trigonal Lu2 Mo1 O6 (P321) | r2SCAN+U | computed band gap 2.59 eV
monoclinic Li1 Nb3 O8 (C2/c) | HSE | computed band gap 4.46 eV; vs observed: Li1 Nb3 O8 (P21/c): band gap = 3.76 eV (powder, diffuse reflectance)
tetragonal Au6 Lu1 Sb8 Sc5 (I4̄) | HSE | computed band gap 0.83 eV
orthorhombic Ca1 Co2 O4 (Pnma) | r²SCAN | computed band gap 1.28 eV
K2CdZn2GeTe6 (C2/c) | HSE | computed band gap 1.28 eV
tetragonal Bi1 Lu2 Pt2 Sb1 (I4̄2d) | HSE | computed band gap 0.00 eV
orthorhombic O5 Si2 Tl2 (Pbcn) | an optimally tuned hybrid with spin-orbit coupling | computed band gap 4.25 eV
BeAl2Se4 (Pnma) | DD-r2SCANH with spin-orbit coupling | computed band gap 2.87 eV